We ran GGA-PBE on Li3Te4VO12 (P1, #1) and found that its volume is 14.4 Å³/atom.

We ran GGA-PBE on zinc-blende FeN (ε_biax = -2.4% in the (001) plane) and found that its volume is 9.5 Å³/atom. When unstrained FeN (F-43m) is measured, the volume is 9.99 Å³/atom (diffraction).

When HfZrSi3Ge (Cm, #8) is calculated with GGA-PBEsol, the volume is 16.5 Å³/atom.

When B1 HfN (ε_biax = -0.8% in the (001) plane) is calculated with PET-OMat-S (machine-learned potential) (remark: without LO-TO splitting), the highest zone-center phonon frequency is 495 cm-1.

We ran GGA-PBE on O-form P2O5 and found that its mean electron effective mass is 0.61 m_e.

We ran DFT-LDA on MnSnTi2O6 (R3, #146) (remark: doubtful) and found that its mean electron effective mass is 2.26 m_e.

When ordered WS1.5Se0.5 (P3m1, #156) is calculated with GLLB-SC, the calculated band gap is 1.43 eV.

We ran GGA-PBE on Ga5AlN6 (Cm, #8) (ε_biax = +1.5% in the (001) plane) and found that its longest distance from Al to its first shell of neighbours is 1.940 Å and its strain normal to the (001) plane is -1.044 %.